Crystal  Space group  System  lab value  Theory  Remark  Result
zinc-blende aluminum arsenide  F-43m  +2.4% uniaxial strain along [001], other dimensions held  unstrained AlAs (F-43m): smallest direct gap 3.1 eV  PBE0@PBE  -  theoretical smallest direct gap 2.944 eV
Ta2O5  Cmmm  -  Ta2O5 (Amm2): band gap 4.0 eV (powder, diffuse reflectance)  GGA-PBE  -  theoretical smallest direct gap 2.913 eV
TiRuTe  F-43m  -  -  GGA-PBEsol  -  electron effective mass m* 0.61 m_0
ordered Zr0.5Hf0.5O2  I-4m2  -  -  LDA  -  average volume per atom 13.7 Å³ per atom
orthorhombic rhodium germanide  -  +2.4% uniaxial strain along [100]  -  r²SCAN  doubtful  maximum distance from Ge to its first-shell neighbors 2.880 Å
CdMnCl4  -  two-dimensional structure  -  PBEsol+U  -  max. atomic spin moment ms 4.643 Bohr magnetons
otavite (cadmium carbonate)  R-3c  -1.5% biaxial strain in the (10-10) plane  -  r²SCAN  -  electron effective mass m* 0.57 m_0
KCaZrTaO6  F-43m  -  -  r²SCAN  -  theoretical energy band gap 3.28 eV